First-principles data

| formula | space group | case | measured | method | result |
|---|---|---|---|---|---|
| Ga4PAsSb2 | P1 | Cm order with 54% unlike pairs | - | SevenNet-l3i5 (machine-learned potential) | total energy minus that of the Cm configuration in which 46% of pairs are unlike -10.17 meV atom⁻¹ |
| ordered Sn0.125Ge0.875S0.25Se0.75 | Pm, #6 | (001) biaxial strain, ε = -0.8% | - | GGA-PBEsol | hole effective mass m_h* harmonically averaged over directions 0.456 m_0 |
| SnGeO4 | Cmmm | -1.5% uniaxial strain along [010] | - | GGA-PBE | maximum first-shell bond length around oxygen 2.074 angstrom; average Poisson strain 0.129 % |
| ordered Sc0.5Al0.5BN2 | Pm, #6 | - | - | MACE-MPA-0 (machine-learned potential) | atomic volume 8.7 Å3/atom |
| As2Ga4NP | R3m, #160 | - | - | r²SCAN | enthalpy of formation -0.29 eV per atom |
| B1 HfN | - | - | - | DFT-LDA | N(E) within ~0.2 eV of E_F 0.296 states/eV per atom; mean magnitude of the group velocity on the Fermi surface 11.16 10⁵ m/s |
| SrPbTi2O6 | P4/mmm | - | - | optB88-vdW | atomic volume 12.3 Å3/atom |
| Hf2Ti5IrSi8 | Pm | +2.4% biaxial strain in the (010) plane | - | r²SCAN | atomic volume 15.5 Å3/atom |
| LiGaO2 | P63/mmc | - | LiGaO2 (Pna21): band gap = 5.6 eV (powder, optical band gap) | HSE | calculated band gap E_g 4.51 eV |
| NbSe2 | - | sheet, +0.75% biaxial strain in its plane | - | DFT-LDA | lowest q = 0 optical phonon frequency ν_opt (minus sign if imaginary) 130.5 cm-1 |
| CaCo3O12Pt4 | Im-3, #204 | - | - | PBE+U | largest on-site spin moment 2.630 Bohr magnetons |
| alpha-NiS | P63/mmc | +2.4% biaxial strain in the (0001) plane | unstrained NiS (P63/mmc): volume = 13.71 Å³/atom (300 K, diffraction) | r²SCAN | atomic volume 13.5 Å3/atom |
| L12 TaIr3 | Pm-3m | - | - | GGA-PBE | elastic stiffness coefficient c44 262.2 GPa; isotropic Poisson ratio (VRH) 0.235; isotropic aggregate V_P 5.434 km s⁻¹; polycrystalline transverse sound velocity 3.200 km s⁻¹; Debye characteristic temperature from elastic data 428.4 K |
| Cd5Zn3Te8 | Cm | - | - | GGA-PBE | enthalpy of formation -0.45 eV per atom |
| ordered Si0.5Ge0.3Sn0.2 | R3m, #160 | - | - | GGA-PBE | atomic volume 24.3 Å3/atom |
| ordered W0.5Mo0.5S2 | P-3m1, #164 | (0001) biaxial strain, ε = -1% | - | GFN1-xTB (tight binding) | atomic volume 17.0 Å3/atom |